Calculated properties

crystal; symmetry; functional; atomic volume [Å3/atom]; measured
Ta₄N₅; I4/m, No. 87; r2SCAN+rVV10; 11; -
ordered BeGeAs₀.₅P₁.₅; C2, No. 5; r²SCAN; 18; -
Ca3Ir2Ge3; Cmcm; r²SCAN; 21; -
iridium(III) sulfide; Pbcn, No. 60; r2SCAN+rVV10; 16; -
Rb₂Sn₂O₃; Pnma, No. 62; r2SCAN+rVV10; 24; Rb2Sn2O3 (R-3m): volume = 23.07 Å³/atom (diffraction)
Ga₂GeTe; I4̄2d, No. 122; HSEsol; 26; -
InSiS3; R-3; r²SCAN; 23; -
BiZrO₄; P1̄, No. 2; HSE06; 13; -
titanium monoselenide; Pnma, No. 62; r²SCAN; 18; volume = 17.56 Å³/atom (diffraction)
ordered Mg₀.₅Cd₀.₅Te₀.₂₅Se₀.₇₅; Cm, No. 8; r2SCAN+rVV10; 29; -
AgZn₂F₅; Cmcm, No. 63; r2SCAN0; 13; -
BaSnSb₂; Pnma, No. 62; r2SCAN+rVV10; 35; -
PrFe₄B₄; P4₂/n, No. 86; r²SCAN; 11; -
Y₂GeS; R3̄m, No. 166; r²SCAN; 24; -
ScNi2Al; Fm-3m; r2SCAN+rVV10; 13; -
SrAg₂In₅; Immm, No. 71; r²SCAN; 25; -
Ca₂YRuO₆; Pc, No. 7; r²SCAN; 13; -
dibarium trisilicate; P2₁/c, No. 14; r2SCAN+rVV10; 16; volume = 15.64 Å³/atom (diffraction)
ZnGaPS; R3m, No. 160; HSE06; 20; -
D03 tricopper antimonide; -; r²SCAN; 15; -
Pb3(BO3)2; C2/m; r2SCAN+rVV10; 15; -
PbInIO₆; P312, No. 149; r²SCAN; 15; -
alpha-lithium boron nitride; -; r²SCAN; 9; volume = 9.45 Å³/atom (diffraction)
strontium bismuth tantalate; I4/mmm, No. 139; r2SCANh; 13; volume = 13.85 Å³/atom (diffraction)